First-principles data

Mo2RuCo5 (Amm2) / DFT-PBEsol / atomic volume 11.6 Å^3/atom
Mo6Al7 (R-3m), +2% [0001] uniaxial strain / DFT-r2SCAN / atomic volume 15.0 Å^3/atom
HfTiPt3Ni3 (Fmmm), at 1.5 GPa / DFT-r2SCAN / atomic volume 13.8 Å^3/atom
Mg5SnS4Te2 (P3m1) / DFT-r2SCAN / atomic volume 27.7 Å^3/atom
In5GaN2As4 (Cm), biaxial ε_∥ = -1%, (010) plane / GAM / atomic volume 24.6 Å^3/atom
V5Pd (P4/mmm) / DFT-r2SCAN / atomic volume 13.6 Å^3/atom
RhCu7 (P2/m) / DFT-PBEsol / atomic volume 11.7 Å^3/atom
Ta4Ti3W (P4/mmm) / DFT-PBEsol / atomic volume 16.8 Å^3/atom
Al5Ga3Sb4As4 (Cm) / DFT-HSE06 / atomic volume 26.6 Å^3/atom
Fr4K2ICl5 (P-3m1), pressure: 6 GPa / DFT-HSE06 / atomic volume 33.6 Å^3/atom
BaCrO4 (I41/a) / DFT-r2SCAN / atomic volume 15.7 Å^3/atom [experimental value: BaCrO4 (Pnma): volume 15.38 Å³/atom (diffraction)]
Zr6WSb2 (P-62m) / OFR2 / atomic volume 21.7 Å^3/atom